DFT results

ZrSSe (R3m) by PBE+D3(BJ) => theoretical bandgap 0.00 eV [expt.: ZrSSe (P-3m1): band gap = 1.46 eV (single crystal, n-type, approximate)]
PdNb2S3Se3 (Cm), +1.6% uniaxial strain along [010], other dimensions held by PBE+D3(BJ) => theoretical bandgap 0.00 eV
LaSi2 (P4332) by r2SCAN (remark: doubtful: the cell is unstable against strain in DFT) => elastic stiffness coefficient c11 -57.42 GPa, elastic stiffness coefficient c12 152.0 GPa, elastic stiffness coefficient c44 21.08 GPa
Zr3Si3N8 (R3) by PET-OMat-S (machine-learned potential) (remark: without LO-TO splitting) => top zone-centre optical mode 889 1/cm
CuAu-ordered AlGaAs2 (P-4m2) by PET-OMAD-S (machine-learned potential) => volume per atom 22.8 Å^3/atom
TiWSe2 (P-3m1) by PW91 => mean density of states in a window of roughly ±0.2 eV centred on E_F 0.745 states/eV per atom, average v_F 3.806 10⁵ m/s
arsenic trisulfide, 2D slab, -1% uniaxial strain in its plane, at right angles to a shortest lattice vector by PBEsol => theoretical smallest direct gap 2.168 eV
TiNi3Al8 (C222) by PBE => mean density of states in a window of roughly ±0.4 eV centred on E_F 0.531 states/eV per atom
3R-tantalum diselenide (R3m) by PBE+D3(BJ) (remark: doubtful) => c-axis Drude plasma frequency 1.312 eV [expt.: TaSe2 (P63/mmc): plasma energy = 0.746 eV (along c, from the spectral weight below 2,000 cm⁻¹, by infrared reflectivity, on a single crystal)]
Ti2CoCu (P4/mmm), +1% biaxial strain in the (100) plane by LDA => mean density of states in a window of roughly ±0.2 eV centred on E_F 1.298 states/eV per atom, average v_F 2.392 10⁵ m/s, maximum atom-resolved spin moment 0.000 Bohr magnetons
bismuth monoselenide (P63/mmc) by r2SCAN+D3(BJ) (remark: doubtful: it includes the strain energy of another functional's geometry) => ΔE (vs. P-3m1 phase) 223.3 meV per atom
Pt5Pd2NiSi8 (Pm), +1.2% uniaxial strain along [010] by PBEsol => mean density of states in a window of roughly ±0.4 eV centred on E_F 0.277 states/eV per atom